According to PET-OMAD-S (machine-learned potential), NaCu2PSe3S (space group Cm) has an incompressibility of 48 GPa.

At the GGA-PBEsol level, Nb3C2 (space group R3m) shows an incompressibility of 247 GPa.

According to Stillinger-Weber (force field), Cd4ZnS4Se (space group R3m) has an atomic volume of 24 Å³/atom.

According to optB88-vdW, Mg6AgSn (space group P4/mmm) has an atomic volume of 21 Å³/atom.

According to PET-MAD-S 1.6 (machine-learned potential), Ca2YMg3 (space group P4/mmm) has an atomic volume of 30 Å³/atom.

In the lab, Ba3SnO (Pm-3m) shows a = 5.448 Å (antiperovskite). At the r2SCAN meta-GGA level, cubic antiperovskite Ba3SnO shows a lattice parameter a of 5.468 Å, a mass per unit volume of 5.554 g cm⁻³, an average nearest-neighbor distance of 2.960 Å and an average distance from Ba to its 2 nearest neighbors of 2.734 Å.

According to GGA-PBEsol, BaSrAg4 (space group Immm) (remark: without LO-TO splitting) has a maximum zone-center phonon frequency (no LO-TO splitting) of 147 1/cm.

At the PBEsol+D3 level, Ca2PF (space group Pmmn) (+2% biaxial strain parallel to (001)) shows a frequency of the lowest Γ-point optical mode (negative values denote imaginary frequencies) of 96.27 1/cm.

At the r2SCAN meta-GGA level, MgHfPd2 (space group Fm-3m) shows a ΔHf of -0.7 eV/atom.

According to r2SCAN meta-GGA, Ta2W4Mo (space group R-3m) has a lattice parameter a of 4.509 Å, a length of lattice vector c of 19.52 Å, a mass per unit volume of 17.30 g cm⁻³ and an average nearest-neighbor distance of 2.730 Å.

At the r2SCAN meta-GGA level, FeCu3 (space group P4/mmm) shows an incompressibility of 155 GPa.

According to HSE06 hybrid DFT, ZrTi2GeO8 (space group Pmmm) has a theoretical band gap of 2.9 eV.

At the DFT-LDA level, CaScAu2Ga2 (space group P-3m1) shows a DOS within ~0.2 eV of EF of 0.395 states/eV per atom.

According to vdW-DF-C09, LaAlSeS (space group Pm) (remark: doubtful) has a hole effective mass mh* harmonically averaged over directions of 0.589 mₑ.

According to GGA-PBEsol, RuPt2AuAl2 (space group P-4m2) (on the lattice of RuPt2CuAl2) has a ρλ product along [001] of 43.25 10⁻¹⁶ Ω m².

According to GGA-PBEsol, CsBe4As3 (space group P4/mmm) has a C13 of 24.13 GPa, a C33 of 76.51 GPa, a C44 of 34.65 GPa, a Poisson's ratio νH in the Hill approximation of 0.205, a longitudinal sound velocity vl (polycrystalline) of 4.683 km s⁻¹ and a transverse elastic wave velocity in the polycrystal of 2.851 km s⁻¹.

At the DFT-LDA level, ScPdSi (space group P-6m2) shows an atomic volume of 16 Å³/atom.

At the HSE06 hybrid DFT level, LuScSi (space group I4/mmm) (remark: doubtful: it includes the strain energy of another functional's geometry) shows a ΔHf of -0.7 eV/atom.

At the SG4 level, InGa2P3 (space group P3m1) (-1.6% biaxial strain in the (0001) plane) shows an E_strained − E_unstrained of 6.136 meV/atom and a direction-averaged in-plane stress σip (positive for tension) of -2.800 GPa.

According to optB88-vdW, AgAuTe2 (space group P3m1) has a DOS within ~0.2 eV of EF of 0.787 states/eV per atom and a mean Fermi velocity ⟨vF⟩ of 4.902 10⁵ m/s.

At the DFT-LDA level, WMoIrAl (space group F-43m) shows a DOS within ~0.2 eV of EF of 0.337 states/eV per atom and a mean Fermi velocity ⟨vF⟩ of 3.616 10⁵ m/s.

According to DFT-LDA, Ru2Ag (space group P-6m2) (remark: doubtful: it includes the strain energy of another functional's geometry) has a ΔHf of 0.3 eV/atom.

At the mBEEF level, Al2Sc3N5 (space group C2/m) shows an atomic volume of 10 Å³/atom.

At the r2SCAN meta-GGA level, NaAcSbH (space group P-6m2) (-1% [0001] uniaxial strain) shows a frequency of the lowest Γ-point optical mode (negative values denote imaginary frequencies) of 72.55 1/cm.

At the r2SCAN meta-GGA level, LaCuAlSi2 (space group I4mm) shows an atomic volume of 18 Å³/atom.

In experiments on unstrained AgGaS2 (I-42d), the volume is 21.15 Å³/atom (diffraction). According to optB88-vdW, chalcopyrite AGS (space group I-42d) (-4.5% biaxial strain parallel to (001)) has an atomic volume of 22 Å³/atom.

At the r2SCAN+rVV10 level, Sr2CuIrIn4 (space group Amm2) shows a DOS within ~0.2 eV of EF of 0.435 states/eV per atom.

At the HSE06 hybrid DFT level, C15 TaV2 (space group Fd-3m) (-2% [110] uniaxial strain) shows a DOS within ~0.2 eV of EF of 1.067 states/eV per atom and a uniaxial stress σ (positive in tension) of -0.813 GPa.

According to WC, K3PbSe3 (space group C2/m) has an atomic volume of 34 Å³/atom.

At the DFT-LDA level, Ca3AgGa2 (space group P4/mmm) shows an atomic volume of 22 Å³/atom.

According to GGA-PBEsol, AlB5P5As (space group Pm) (+1% uniaxial strain along [010]) has an atomic volume of 13 Å³/atom.

At the SevenNet-0 (machine-learned potential) level, Pb5Se4Te (space group R-3m) (+2% biaxial strain in the (0001) plane, other dimensions held) shows an E_strained − E_unstrained of 6.595 meV/atom and a direction-averaged in-plane stress σip (positive for tension) of 1.690 GPa.